Compound; Space group; System; experiment; Theory; Remark; Volume [Å³/atom]
Zr2Si2TeSe; P4mm; +2% biaxial strain in the (110) plane; -; PET-OMAD-S (machine-learned potential); -; 20
rhombohedral VFeF6; R-3, No. 148; -; -; r2SCAN meta-GGA; doubtful: the run may have ended in a false, metastable or unconverged electronic or spin state; 14
FeB-type HfSi; -; -; volume = 16.97 Å³/atom (diffraction); DFT-LDA; -; 16
trigonal Li3Te2; P-3m1, No. 164; -; -; r2SCAN meta-GGA; -; 24
monoclinic LiSeAsS; Pm, No. 6; -; -; r2SCAN meta-GGA; -; 21
hexagonal Sn2PbSi; P-6m2, No. 187; -; -; HSEsol; -; 31
TiNb2Mo3; Cmm2; +3.6% biaxial strain in the (100) plane; -; MACE-MPA-0 (machine-learned potential); -; 18
rhombohedral KTaF6; R-3m, No. 166; -; -; GGA-PBEsol; -; 16